First-principles data

At the DFT (PBE) level, the (100) surface of GaScO3 (C2/m) (19.0 Å film) shows an average nearest-neighbor distance of 1.905 Å, a slab thickness between the outermost nuclei of 16.83 Å and a shortest interatomic distance of 1.843 Å.
According to rSCAN, a sheet of In2AlGaSe4 (remark: doubtful) has an EA of 4.24 eV.
At the rSCAN level, a neutral Sn-on-Ge antisite defect (next to 1 Ge and 3 Sn) in ordered Sn0.25Ge0.75 (#186) (Ge-rich limit, 32-atom supercell) (remark: doubtful: it includes the strain energy of another functional's geometry) shows a formation energy E_f of 0.27 eV.
In experiments on K2S3 (Cmc21), the volume is 27.08 Å³/atom (diffraction). According to SevenNet-l3i5 (machine-learned potential), K2S3 (Cmc21) has a mean atomic volume of 28.5 Å³ per atom.
At the DFT (PBE) level, a neutral Nb vacancy in NbWS2Se2 (#187) (24-atom cell, μi = μi(pure element)) (remark: doubtful: it includes the strain energy of another functional's geometry) shows a formation energy E_f of 3.52 eV.
At the PBE+D3(BJ) level, ZrTiBr3Cl3 (#157) shows an a of 6.512 Å and a unit-cell parameter c of 5.965 Å.
At the DFT (PBEsol) level, TaV(100) (#65) (9.6 Å thick) shows a WF of 3.79 eV.
At the PET-MAD-S 1.6 (machine-learned potential) level, ordered Zr0.5Ti0.5Pb (#51) (remark: doubtful) shows a formation enthalpy of -0.07 eV per atom.
At the DFT-LDA level, a sheet of Bi3SbTe6 (#8) (number of layers: 1) shows an EA of 4.35 eV.
According to LAK, a neutral Zr vacancy in C14 zirconium dialuminide (Al-rich limit, 36-atom supercell) (remark: doubtful: it includes the strain energy of another functional's geometry) has a formation energy E_f of 1.25 eV.
According to WC, ZrTa2C3(10-10) (#164) (8.3 Å thick) has a WF of 4.13 eV.
At the PET-OMat-S (machine-learned potential) level, orthorhombic nickel germanide(001) (11.5 Å thick) shows a specific surface energy of 1.24 J m-2.
According to DFT (PBEsol), Ge on the Si site (9-fold site) in pentatantalum trisilicide (#69) (substitution level 1/12) has a substitution energy of 0.77 eV.
According to DFT (PBEsol), In4GaAsPSb3 (#8) has a formation enthalpy of -0.12 eV per atom.
According to DFT (PBE), the (100) surface of PbSn4Se5 (I4/mmm) (6.5 Å film) has an average nearest-neighbor distance of 2.856 Å, a slab thickness between the outermost nuclei of 4.213 Å and a shortest interatomic distance of 2.699 Å.
At the DFT-LDA level, a neutral Ca vacancy in calcite calcium carbonate (#167) (40-atom cell, μi = μi(pure element)) (remark: doubtful: it includes the strain energy of another functional's geometry) shows a formation energy E_f of 10.42 eV.
When ZnTe (F-43m) is measured, the surface energy is 0.56 J/m² ((110) face, fracture energy, fracture experiments). According to DFT (PBE), the (11-20) surface of wurtzite ZnTe (P63mc) (4.4 Å film) has a specific surface energy of 0.17 J m-2.
According to DFT (PBEsol), Pt3ZnO6 (#65) (remark: doubtful: it includes the strain energy of another functional's geometry) has a formation enthalpy of -0.80 eV per atom.
According to PET-OMat-S (machine-learned potential), Ru2PtNi(11-20) (#156) (6.7 Å thick) has a specific surface energy of 2.58 J m-2.
According to DFT (PBEsol), SrCd2Sb2 (P-3m1) has a DOS near EF (about ±0.4 eV) of 0.045 states/eV per atom.
At the DFT (PBE) level, AuIn(110) (#123) (13.4 Å thick) shows an average nearest-neighbor distance of 2.977 Å, a slab thickness between the outermost nuclei of 10.74 Å and a shortest interatomic distance of 2.977 Å.
At the r2SCAN meta-GGA level, ordered Hf0.5Zr0.5(11-20) (#187) (4.8 Å thick) (remark: doubtful: it includes the strain energy of another functional's geometry) shows a specific surface energy of 1.84 J m-2.
According to DFT (PBEsol), PtNi2(001) (#10) (12.5 Å thick) has a WF of 5.41 eV.
According to DFT (PBEsol), neutral O at an interstitial site in ScBAs2 (#8) (supercell of 36 atoms) has a DOS near EF (about ±0.4 eV) of 0.254 states/eV per atom.
According to PBE0@PBE, a sheet of BiSbS3 (#160) (number of layers: 1) (remark: doubtful) has an EA of 4.69 eV.
At the DFT (PBEsol) level, Sb on the Sn site in SnSi3C2Ge2 (#156) (substitution level 1/4) shows a substitution energy of 1.37 eV.
At the r2SCAN meta-GGA level, a sheet of platinum(IV) sulfide (#164) (number of layers: 1) shows an EA of 4.61 eV.
According to DFT (PBEsol), Ni5CuAl6(010) (#65) (18.3 Å thick) has an average nearest-neighbor distance of 2.460 Å, a slab thickness between the outermost nuclei of 16.48 Å and a shortest interatomic distance of 2.382 Å.
According to PBE+D3(BJ), a sheet of W2Se3S (Cm) (1 layer) has an average nearest-neighbor distance of 2.471 Å, a vertical distance between the top and bottom atoms of 3.453 Å, an a of 6.501 Å and a b-axis length of 11.26 Å.
In experiments on the (001) surface of Ni (Fm-3m), the work function is 5.22 eV ((001) face). At the DFT-LDA level, face-centered cubic nickel(001) (5.2 Å thick) shows a WF of 5.08 eV.
At the DFT (PBE) level, the (001) surface of rock-salt AgCl (Fm-3m) (8.4 Å film) shows a specific surface energy of 0.13 J m-2.
At the r2SCAN meta-GGA level, neutral interstitial Sn in ordered Sn0.25Si0.75 (#166) (Sn-rich limit, 32-atom supercell) shows a formation energy E_f of 3.67 eV.